DFT results

Formula	Space group	Case	Method	Remark	Result	measured
tetragonal Pt-Ni-Al compound Pt2NiAl	#123	-	r2SCAN	-	bulk modulus 229 GPa	-
orthorhombic Ge1 Ir3 Si2	#62	(031)-oriented surface	r2SCAN	-	surface energy 1.6 J/m2	-
orthorhombic titanium tantalum sulfide (TiTaS)	#25	-	r2SCAN	-	density 8.95 g/cm³; energy above competing phases 39 meV/atom; cohesive energy 6.26 eV/atom; states at Fermi level 0.54 per eV per atom	-
orthorhombic Cd5 Cl1 H1 S6 Zn1	#36	-	HSE06+D3	-	calculated band gap 2.4 eV	-
orthorhombic Ge1 O6 Sn2	#60	(010)-oriented surface	r2SCAN+rVV10	-	surface energy 1.6 J/m2	-
orthorhombic mercury beryllium telluride (HgBe2Te3)	#31	H_i	r2SCAN+rVV10, against HSE06's band edges	-	defect's donor level, below the conduction-band bottom 1.30 eV; defect's acceptor level, above the valence-band top 0.25 eV; defect's deepest level, from the nearer band edge 0.25 eV; formation energy of interstitial H⁺ at the valence-band top 1.49 eV	-
Mn3Pd5CuPb	C2/m	-	r2SCAN	-	volume 15 Å³/atom	-
trigonal As1 Ca1 Mg2 P1	#156	-	a search for surface states (r2SCAN)	-	calculated part of the gap that surface states fill 0.00 eV; calculated reach of filled surface states into the gap 0.00 eV; calculated reach of empty surface states into the gap 0.00 eV	-
tetragonal Al1 Cu1 P4 Si2	#82	-	r2SCAN+rVV10	-	volume 18 Å³/atom	-
NaGdNiWO6	P21	-	HSE06	-	calculated band gap 4.5 eV	-
cubic La	#213	-	r2SCAN+rVV10	-	energy of formation 0.1 eV/atom	-
orthorhombic gallium oxide (GaO)	#61	-	HSE06	-	net moment 0.0 μB/atom	-
monoclinic ordered Mg0.5Cd0.5As2	#14	-	r2SCAN	-	shear modulus 20 GPa; Young's modulus 52 GPa	-
monoclinic Zr-Cu-Al compound Zr4CuAl7	#10	-	r2SCAN	-	net moment 0.0 μB/atom	-
cubic ordered Mg0.75Zn0.25O	#217	Li_Mg	r2SCAN, against HSE06's band edges	-	dopant acceptor level above the valence-band top 1.06 eV; defect's deepest level, from the nearer band edge 1.06 eV	-
Sm3Ni3Sb4	I-43d	(110) surface, no spin	r2SCAN	-	work function 4.1 eV	-
monoclinic ordered In0.2Al0.8N	#9	-	HSE06	-	calculated band gap 4.1 eV	In0.2Al0.8N (alloy, P63mc): band gap 4.44 eV (film, in the basal plane, 300 K, spectroscopic ellipsometry)
Pr2PdSn6	Cmmm	(111) surface	r2SCAN	-	work function 3.8 eV	-
orthorhombic C14 Ge1 Si13	#25	-	DD-r2SCANH with spin-orbit coupling	-	calculated band gap 2.4 eV	-
HfRe2N6	C2/c	(010) surface	r2SCAN+rVV10	a learned potential puts a cut that couldn't be used 0.29 J/m² lower	semilocal ionisation energy 7.52 eV; semilocal electron affinity 6.20 eV	-
PbSiF6	R-3m	-	r2SCAN+rVV10	-	volume 12 Å³/atom	-
LaVO4	Cmce	-	r2SCAN	-	volume 15 Å³/atom	LaVO4 (P21/c): volume 13.90 Å³/atom (293 K, diffraction)
Ir2Mo3O12	P213	-	r2SCAN+U	-	volume 18 Å³/atom	-
orthorhombic Be1 Pd39 Sc7 Si1 Sn8	#44	-	r2SCAN	-	energy of formation -0.7 eV/atom	-
triclinic Cr1 Mn11 N1 P23	#1	-	r2SCAN	-	shear modulus 108 GPa; Young's modulus 251 GPa	-
monoclinic Ca8 Cs1 Ga9 O42 Si6 Ta2 Te1	#5	-	r2SCANh	-	volume 13 Å³/atom	-
orthorhombic ytterbium iridium germanide (YbIr3Ge2)	#74	-	r2SCAN	-	net moment 0.0 μB/atom	-
cubic europium protactinium oxide (Eu2Pa2O7)	#227	-	r2SCAN	-	density 8.39 g/cm³; energy above competing phases 52 meV/atom; cohesive energy 7.04 eV/atom; states at Fermi level 0.75 per eV per atom	-
LiBeGaAs2	P-4m2	-	r2SCAN	-	volume 17 Å³/atom	-
rhombohedral Mg1 O6 Pb2 Te1	#146	-	HSE06	-	calculated band gap 4.0 eV	-
orthorhombic Mg-Rh-Al compound MgRhAl	#44	-	PBEsol	-	volume 15 Å³/atom	-
tetragonal thorium aluminum carbide (ThAl4C4)	#85	-	r2SCAN	-	volume 13 Å³/atom	-